At the LDA level, Fe2Si [P-3m1] shows a ΔH_f of -0.5 eV atom⁻¹. In the lab, Fe2Si (phase not stated) shows a formation enthalpy of -77.9 kJ/mol.
According to PBEsol, Sr3ZnO [Pm-3m] has a ΔH_f of -1.1 eV atom⁻¹.
According to r²SCAN, SrCuSn [P4/nmm] has a ΔH_f of -0.5 eV atom⁻¹.
At the RPA@r²SCAN level, HfSi2GeO8 [Cmm2] shows a ΔH_f of -2.7 eV atom⁻¹.
At the HSE06+D3(BJ) level, Zr3S5Se [R3] shows a ΔH_f of -1.8 eV atom⁻¹.
At the RPA@r²SCAN level, ZrAgZn2 [Fm-3m] shows a ΔH_f of -0.2 eV atom⁻¹.
According to r²SCAN, VInAsF6 [P3] has a ΔH_f of -2.3 eV atom⁻¹.
According to r²SCAN, In2PdClBr3 [Amm2] has a ΔH_f of -0.7 eV atom⁻¹.
According to HSE06, B2PSb [C2/m] has a ΔH_f of 1.0 eV atom⁻¹.
At the r²SCAN level, Ca3Al2GaSi2TaO14 [C2] shows a ΔH_f of -3.2 eV atom⁻¹.
At the r²SCAN level, AuGeP2 [I-42d] shows a ΔH_f of 0.0 eV atom⁻¹.
At the vdW-DF3-opt2 level, YAl2 [P6/mmm] shows a ΔH_f of -0.5 eV atom⁻¹. In the lab, YAl2 (Fd-3m) shows a formation enthalpy of -160 kJ/mol, or -0.554 eV per atom (give or take 0.026, at 298 K, by high-temperature Calvet calorimetry).
At the r²SCAN+D3(BJ)-ATM level, HgMg2S2Se [R3m] shows a ΔH_f of -1.2 eV atom⁻¹.
At the HSE06 level, PdNiSn4 [R-3m] shows a ΔH_f of -0.3 eV atom⁻¹.
At the rVV10 level, Y4BNS2 [P2/m] (remark: doubtful: it includes the strain energy of another functional's geometry) shows a ΔH_f of -1.6 eV atom⁻¹.
At the mBEEF level, In4BAsP2Sb2 [Cm] (remark: doubtful: it includes the strain energy of another functional's geometry) shows a ΔH_f of -0.1 eV atom⁻¹.
According to HSE06, MgLa2Y [P4mm] has a ΔH_f of -0.1 eV atom⁻¹.
According to LDA, MgCd3Se4 [P-43m] (remark: doubtful: it includes the strain energy of another functional's geometry) has a ΔH_f of -0.7 eV atom⁻¹.
According to r²SCAN, CsRbCaH4 [I4mm] has a ΔH_f of -0.4 eV atom⁻¹.
At the HSE06 level, K2NaIrF6 [Fm-3m] shows a ΔH_f of -2.5 eV atom⁻¹.
At the PET-MAD-S 1.6 (machine-learned potential) level, PtRh2Cu [Cmmm] shows a ΔH_f of 0.0 eV atom⁻¹.
According to PBEsol, PtRhCuAl [P42/mmc] has a ΔH_f of -0.6 eV atom⁻¹.
At the HSE06 level, Pt2CdGa [P4/mmm] (remark: doubtful: it includes the strain energy of another functional's geometry) shows a ΔH_f of -0.6 eV atom⁻¹.
According to HSE06, W4Mo2C3Si3 [P3m1] has a ΔH_f of -0.1 eV atom⁻¹.